First-principles data

Q: What does r²SCAN give for orthorhombic Mn₆Co₅In [Cmmm, no. 65]?
A: The heat of formation is -0.12 eV atom⁻¹.

Task: estimate the r²SCAN result for tetragonal Sr₃SiO₅ [P4/ncc, no. 130].
Answer: heat of formation -3.22 eV atom⁻¹

Task: estimate the r2SCAN+rVV10 result for tetragonal CaFeC [P4/nmm, no. 129].
Answer: heat of formation 0.00 eV atom⁻¹

Task: estimate the r2SCAN+rVV10 result for CaLa2Sb2 [P4/mbm].
Answer: heat of formation -1.27 eV atom⁻¹

Task: estimate the r2SCAN+rVV10 result for monoclinic NaVO₂F₂ [P2₁, no. 4].
Answer: heat of formation -2.85 eV atom⁻¹

Q: What does r²SCAN give for trigonal Hf₆CO [P-31c, no. 163]?
A: The heat of formation is -1.01 eV atom⁻¹.

Task: estimate the r²SCAN result for TcGaGe [I4/mmm].
Answer: heat of formation -0.10 eV atom⁻¹

Q: What does r2SCAN+rVV10 give for tetragonal AcFeN₂ [P4/nmm, no. 129]?
A: The heat of formation is -0.85 eV atom⁻¹.

Task: estimate the r2SCAN+rVV10 result for AgAsS2 [R-3].
Answer: heat of formation -0.18 eV atom⁻¹

Q: What does GGA-PBEsol give for tetragonal BaNb₇O₉ [P4/mmm, no. 123]?
A: The heat of formation is -2.39 eV atom⁻¹.

Task: estimate the r2SCAN+rVV10 result for tetragonal Y₂Sc₂Ga₂O [I4/mmm, no. 139].
Answer: heat of formation -1.49 eV atom⁻¹

Task: estimate the r2SCAN+rVV10 result for triclinic Bi₁₆Ge₁₆RuTe₄₇ [P1, no. 1].
Answer: heat of formation -0.15 eV atom⁻¹

Q: What does r²SCAN give for Sc2GaGe [Amm2]?
A: The heat of formation is -0.83 eV atom⁻¹.

Q: What does r2SCAN+rVV10 give for rhombohedral Ag₃AsSe₃ [R3c, no. 161]?
A: The heat of formation is -0.11 eV atom⁻¹.
In experiments on Ag3AsSe3 (R3c), the formation enthalpy is -102 kJ/mol (at 298 K, by electromotive force measurements).

Q: What does r2SCAN+rVV10 give for orthorhombic Rb₃NbSe₄ [Pnma, no. 62]?
A: The heat of formation is -1.34 eV atom⁻¹.

Task: estimate the r²SCAN result for trigonal Ni₂ZnSi₂ [P-3m1, no. 164].
Answer: heat of formation -0.38 eV atom⁻¹

Task: estimate the r²SCAN result for ε-Co [P4₁32, no. 213].
Answer: heat of formation 0.05 eV atom⁻¹
In experiments on Co (β, fcc, Fm-3m), the formation enthalpy is 0.11 kcal/mol (298 K, relative to α hexagonal Co).

Task: estimate the r2SCAN+rVV10 result for monoclinic SmNbO₄ [C2/c, no. 15].
Answer: heat of formation -3.49 eV atom⁻¹

Q: What does r²SCAN give for orthorhombic Li₃GaGeO₅ [Pna2₁, no. 33]?
A: The heat of formation is -2.17 eV atom⁻¹.

Task: estimate the HSE result for rhombohedral Ga₄C₃ [R-3m, no. 166].
Answer: heat of formation 0.49 eV atom⁻¹

Task: estimate the r²SCAN result for Pd30In2Bi8P [P4/mmm] (no spin).
Answer: heat of formation -0.29 eV atom⁻¹

Task: estimate the r²SCAN result for LaPt2B [P6222].
Answer: heat of formation -1.00 eV atom⁻¹

Q: What does r²SCAN give for rhombohedral Ta₄In [R-3m, no. 166]?
A: The heat of formation is 0.11 eV atom⁻¹.

Task: estimate the r²SCAN result for monoclinic La₂BiN [P2₁/m, no. 11] (no spin).
Answer: heat of formation -1.50 eV atom⁻¹